As measured, GeS0.25Se0.75 (alloy, Pnma) has a band gap of 1.27 eV (nanostructure, diffuse reflectance). Ge4SSe3 (space group Pmc21, no. 26) was studied in rev-vdW-DF2, where its calculated band gap equals 0.77 eV.
Mg3SnO4 (magnesium tin oxide) (space group Cmmm, no. 65) (in the Mg3ZnO4 lattice) was studied in PBE+D3(BJ), where its lowest zone-center optical phonon frequency (negative if imaginary) equals 144.5 cm⁻¹.